Calculations on diamond cubic elemental silicon with GFN1-xTB (tight binding) yield a GH of 46.83 GPa, an aggregate Young's modulus Y (VRH) of 118.5 GPa, an elastic stiffness c11 of 129.1 GPa, an elastic stiffness c12 of 61.46 GPa, an elastic stiffness c44 of 58.24 GPa and a Poisson's ratio from the Hill-averaged bulk and shear moduli of 0.265. Experimentally, Si (Fd-3m) has a shear modulus of 68.9 GPa, a Young's modulus of 161 GPa (polycrystal), a C11 of 165.64 GPa (single crystal, 298 K, pure, ultrasonic), a C12 of 63.9 GPa (diamond cubic, single crystal, 300 K, picosecond acoustics phonon imaging), a C44 of 79 GPa (298 K) and a Poisson's ratio of 0.27 (298 K).
With LDA, we obtain for stannic sulfide (space group Fdd2, no. 43) (remark: doubtful: it relaxed to a cell whose proportions differ from the given one's by over 8%) a mean atomic volume of 25 Å^3/atom.
With r2SCAN, we obtain for chlorine on the carbon site in ZrHfC2 (space group R-3m, no. 166) (1 out of 32) (remark: doubtful: the k-mesh, or the interpolation on it, may be too coarse) an electronic DOS in a window of about ±0.4 eV centered on the Fermi energy of 0.158 states/eV per atom.
With r2SCAN, we obtain for rutile tungsten(IV) oxide a mean atomic volume of 11 Å^3/atom. Experiment gives WO2 (P21/c) a volume of 11.09 Å³/atom (diffraction).